Calculations on hydrogen at an interstitial site in δ′-niobium mononitride with r2SCAN meta-GGA yield a binding energy of one added H atom of -1.11 eV, a volume that one added H atom takes up of 2.9 Å³ and a change of the cell's net moment with one H atom added of 0.00 μB.

Calculations on the (10-12) surface of Tl3Te2 in P-3m1 with r2SCAN meta-GGA yield a surface energy of 0.12 J/m².

Calculations on hydrogen at an interstitial site in tetragonal Pd14AgSb in P4/mmm with BEEF-vdW (remark: in a cell of 16 atoms) yield a binding energy of one added H atom of -0.05 eV and a volume that one added H atom takes up of 4.0 Å³.

Calculations on Mo2Te3Se in P3m1 with HSE06+D3 yield a net magnetic moment of 0.00 μB per atom.

With a calculation of effective masses (r²SCAN on HSE06's structure, without spin-orbit coupling), we obtain for tetragonal ZnBeSe2 in I-42d a distance from the electrons' edge to the other spin's of 0.00 eV, an electrons' distance to the next band at their edge of 0.06 eV, a holes' least distance to the next band, among the states near their edge of 0.00 eV, a hole mass in the lightest direction of 0.65 mₑ, a hole mass in the heaviest direction of 0.66 mₑ and a distance from the holes' edge to the other spin's of 0.00 eV.

With r2SCAN meta-GGA, we obtain for the (30-31) surface of hexagonal PrPd3Zn2 in P6/mmm a surface energy of 1.37 J/m².

With r²SCAN+rVV10, we obtain for the (012) surface of monoclinic Pb4(CO3)I6·H2O in P21/m a semilocal ionisation energy of 5.67 eV and a semilocal electron affinity of 3.24 eV.

Calculations on ScSbSe3 in R3m with optB86b-vdW yield a barrier to sliding of 2.82 meV/Å² and a barrier to sliding, at the harder gap if there are two of 2.82 meV/Å².

With r2SCAN meta-GGA, we obtain for orthorhombic CsBaPS4 in Pnma a density of 3.47 g/cm³, an energy above competing phases of -43 meV/atom and a cohesive energy of 3.99 eV/atom.

When GdVO4 (I41/amd) is measured, the volume is 13.63 Å³/atom (diffraction). With r²SCAN+U, we obtain for tetragonal gadolinium orthovanadate in I41/a a volume of 12.2 Å³ per atom.

With r2SCAN meta-GGA, we obtain for tetragonal Sc5Rh4Ag in P4/mmm a formation energy of -0.91 eV per atom.

With r²SCAN, from the Fermi surface, we obtain for Zr5Co4Ni in Cmcm a mean plasma frequency of 2.09 eV.

Calculations on monoclinic Ba2(CN2)I2 in C2/m with HSE06 hybrid DFT yield a calculated band gap of 4.67 eV.

Calculations on orthorhombic NbW5 in Cmmm (slab: large) with RPBE (remark: +2.30 eV on another face) yield an adsorption energy of C less that of O by RPBE of 2.74 eV.

Calculations on DySeF in Pnma with HSE06+D3 yield a formation energy of -3.15 eV per atom.

Calculations on tetragonal Fe2WO6 in P42/mnm (ion: H, by: interstitial, directions: 3) with r²SCAN+U (on a learned potential's structures, which DFT didn't relax again where its forces were small, with any size correction from that potential's own relaxations) yield a migration barrier for interstitial H in all three directions of 1.042 eV.

Calculations on orthorhombic Sr4Pd3Zn in Pmm2 with r²SCAN+rVV10 yield a shear modulus of 18 GPa and a Young's modulus of 46 GPa.

Calculations on Fe4Co5 in I4/mmm with DFT (PBEsol) yield a density of 8.75 g/cm³, an energy above competing phases of 36 meV/atom and a states at Fermi level of 0.88 per eV per atom.

With r²SCANh, we obtain for triclinic NaAg7Hf4(PO4)8 in P1 a calculated band gap with spin-orbit coupling of 3.67 eV, a density of 5.07 g/cm³ and an energy above competing phases of 42 meV/atom.

With HSE06 hybrid DFT, we obtain for Be2Si2AsP3 in C2 a calculated band gap of 1.68 eV.

Calculations on triclinic Zr7Ge(P2O7)8 in P-1 with PBE0 yield a density of 3.03 g/cm³ and an energy above competing phases of 15 meV/atom.

With r²SCAN+rVV10, we obtain for orthorhombic SrAg4Ga2 in Cmmm a shear modulus of 27 GPa and a Young's modulus of 73 GPa.

With r2SCAN meta-GGA, we obtain for the (010) surface of La5N4F in Immm a surface energy of 0.74 J/m².

With r²SCAN+rVV10, we obtain for MgCd3Te4 in Amm2 a volume of 34.5 Å³ per atom.